r²SCAN+D3(BJ) gives ReMoW₂S₈ (space group P6̄m2) an a-axis length of 3.180 Å, a cell parameter along the c axis of 24.54 Å, a density ρ of 7.003 g/cc, an avg. NN distance r_NN of 2.400 Å, a smallest first-neighbour distance of tungsten of 2.408 Å and a maximum distance from W to its first-shell neighbors of 2.408 Å.
GGA-PBEsol predicts that AlGaAg₂O₄ (space group C2/m) has an a-axis length of 11.84 Å, a lattice parameter b of 2.885 Å, a cell parameter along the c axis of 5.085 Å, a density ρ of 7.201 g/cc, an avg. NN distance r_NN of 2.065 Å and an angle between the a and c axes of the conventional cell of 91.42 degrees.
r²SCAN gives LiLaTi2O6 (space group I-42m) (at 6 GPa) an a-axis length of 5.327 Å, a cell parameter along the c axis of 7.713 Å, a density ρ of 5.123 g/cc, an avg. NN distance r_NN of 2.027 Å, a smallest first-neighbour distance of lanthanum of 2.465 Å and a maximum distance from La to its first-shell neighbors of 2.663 Å.
r²SCAN gives VTaN₂ (space group P3m1) (-2% uniaxial strain along [0001]) an a-axis length of 3.549 Å, a cell parameter along the c axis of 12.39 Å, a density ρ of 9.580 g/cc, an avg. NN distance r_NN of 2.005 Å, a smallest first-neighbour distance of vanadium of 1.925 Å and a maximum distance from V to its first-shell neighbors of 2.100 Å.
DFT-LDA predicts that Zr₂SrBaO₆ (space group Amm2) (-1% biaxial strain in the (001) plane) has an a-axis length of 8.158 Å, a lattice parameter b of 5.771 Å, a cell parameter along the c axis of 5.901 Å, a density ρ of 6.016 g/cc, an avg. NN distance r_NN of 2.172 Å and a smallest first-neighbour distance of zirconium of 2.023 Å.
r²SCAN predicts that AuK₂SbCl₆ (space group Fm3̄m) has an a-axis length of 10.57 Å, a density ρ of 3.429 g/cc and an avg. NN distance r_NN of 2.857 Å.
GGA-PBE predicts that Ga₂BAs₃ (space group Imm2) has an a-axis length of 3.821 Å, a lattice parameter b of 11.52 Å, a cell parameter along the c axis of 5.513 Å, a density ρ of 5.133 g/cc, an avg. NN distance r_NN of 2.236 Å and a smallest first-neighbour distance of arsenic of 2.094 Å.
PBE+D3(BJ) gives MoW₃S₄Se₄ (space group P3m1) (-3% biaxial strain in the (0001) plane) an a-axis length of 3.116 Å, a cell parameter along the c axis of 25.14 Å, a density ρ of 8.574 g/cc, an avg. NN distance r_NN of 2.442 Å, a smallest first-neighbour distance of sulfur of 2.384 Å and a maximum distance from S to its first-shell neighbors of 2.401 Å.
GGA-PBE predicts that Fe₅Mn₂ (space group R3̄m) (+3% uniaxial strain along [0001]) (remark: doubtful) has an a-axis length of 2.435 Å, a cell parameter along the c axis of 43.28 Å, a density ρ of 8.725 g/cc, an avg. NN distance r_NN of 2.435 Å, a smallest first-neighbour distance of iron of 2.435 Å and a maximum distance from Fe to its first-shell neighbors of 2.500 Å.
GGA-PBEsol predicts that ZnCdS₂ (space group Cm) has an a-axis length of 13.07 Å, a lattice parameter b of 3.925 Å, a cell parameter along the c axis of 6.880 Å, a density ρ of 4.620 g/cc, an avg. NN distance r_NN of 2.369 Å and an angle between the a and c axes of the conventional cell of 99.65 degrees.
GGA-PBE gives Al₉Mn₃P (space group P6₃/mmc) an a-axis length of 7.487 Å and a cell parameter along the c axis of 7.513 Å.
GGA-PBEsol gives Y3CdAlS7 (space group P63) an a-axis length of 9.570 Å, a cell parameter along the c axis of 6.181 Å, a density ρ of 4.272 g/cc, an avg. NN distance r_NN of 2.487 Å, a smallest first-neighbour distance of aluminum of 2.253 Å and a maximum distance from Al to its first-shell neighbors of 2.254 Å.
GGA-PBEsol predicts that NiCo₂Si₆ (space group I4/mmm) has an a-axis length of 3.766 Å, a cell parameter along the c axis of 15.98 Å, a density ρ of 5.056 g/cc, an avg. NN distance r_NN of 2.293 Å, a smallest first-neighbour distance of nickel of 2.325 Å and a maximum distance from Ni to its first-shell neighbors of 2.325 Å.
GGA-PBEsol gives LaSb₂ (space group Cmcm) (-0.5% biaxial strain in the (001) plane) an a-axis length of 4.449 Å, a lattice parameter b of 17.13 Å, a cell parameter along the c axis of 4.445 Å, a density ρ of 7.500 g/cc, an avg. NN distance r_NN of 3.158 Å and a smallest first-neighbour distance of lanthanum of 3.221 Å.
GGA-PBEsol gives Cu₃AgO₂ (space group R3̄m) (remark: doubtful) an a-axis length of 5.604 Å and a cell parameter along the c axis of 9.113 Å.
GGA-PBEsol predicts that FeCo (space group Pm3̄m) (+3% uniaxial strain along [111]) has an a-axis length of 2.813 Å, a density ρ of 8.566 g/cc, an avg. NN distance r_NN of 2.417 Å, a smallest first-neighbour distance of cobalt of 2.417 Å, a maximum distance from Co to its first-shell neighbors of 2.495 Å and a strain averaged over the two transverse directions of -0.655 %. When unstrained FeCo (wairauite, Pm-3m) is measured, the density is 8.2 g/cm³. When unstrained FeCo (Pm-3m) is measured, a = 2.856 Å.
GGA-PBEsol predicts that IrNiGeSi (space group Pm) (-2.25% biaxial strain in the (001) plane) has an a-axis length of 5.265 Å, a lattice parameter b of 3.347 Å, a cell parameter along the c axis of 6.089 Å, a density ρ of 10.88 g/cc, an avg. NN distance r_NN of 2.340 Å and a smallest first-neighbour distance of germanium of 2.356 Å.
GGA-PBEsol predicts that LaYAl2O6 (space group R32) (-1.2% uniaxial strain along [0001]) has an a-axis length of 5.334 Å, a cell parameter along the c axis of 12.72 Å, a density ρ of 6.005 g/cc, an avg. NN distance r_NN of 1.984 Å, a smallest first-neighbour distance of lanthanum of 2.392 Å and a maximum distance from La to its first-shell neighbors of 2.392 Å.
GGA-PBEsol gives PdCaF₆ (space group R3̄) an a-axis length of 5.224 Å, a cell parameter along the c axis of 14.54 Å, a density ρ of 3.775 g/cc, an avg. NN distance r_NN of 1.956 Å, a smallest first-neighbour distance of fluorine of 1.912 Å and a maximum distance from F to its first-shell neighbors of 1.912 Å. In experiments on it, a = 5.19, c = 14.59 Å (LiSbF6 type) and the density is 3.8 g/cm³ (LiSbF6 type, direct density measurement).
DFT-LDA gives GeSb2Se4 (space group I-4m2) (at 2 GPa) an a-axis length of 5.555 Å, a cell parameter along the c axis of 10.92 Å, a density ρ of 6.230 g/cc, an avg. NN distance r_NN of 2.735 Å, a smallest first-neighbour distance of selenium of 2.677 Å and a maximum distance from Se to its first-shell neighbors of 2.817 Å.
r²SCAN gives Al₂RhIr (space group P4/mmm) (-1% biaxial strain in the (001) plane) an a-axis length of 2.954 Å, a cell parameter along the c axis of 6.039 Å, a density ρ of 11.00 g/cc, an avg. NN distance r_NN of 2.573 Å, a smallest first-neighbour distance of iridium of 2.588 Å and a maximum distance from Ir to its first-shell neighbors of 2.588 Å.
PBE+D3(BJ) predicts that Hf₂S₃Se (space group P3m1) (at 8 GPa) has an a-axis length of 3.517 Å, a cell parameter along the c axis of 10.85 Å, a density ρ of 7.601 g/cc, an avg. NN distance r_NN of 2.520 Å, a smallest first-neighbour distance of sulfur of 2.493 Å and a maximum distance from S to its first-shell neighbors of 2.508 Å.
GGA-PBE predicts that KNaPt4Se3S3 (space group Cm) (+1.6% biaxial strain in the (001) plane) has an a-axis length of 12.91 Å, a lattice parameter b of 7.439 Å, a cell parameter along the c axis of 7.543 Å, a density ρ of 6.622 g/cc, an avg. NN distance r_NN of 2.522 Å and a smallest first-neighbour distance of sodium of 3.051 Å.
GGA-PBE gives a sheet of Zr2SSe2Te an a-axis length of 3.796 Å, a lattice parameter b of 6.587 Å, an avg. NN distance r_NN of 2.663 Å and a z_max − z_min of the atomic positions of 3.492 Å.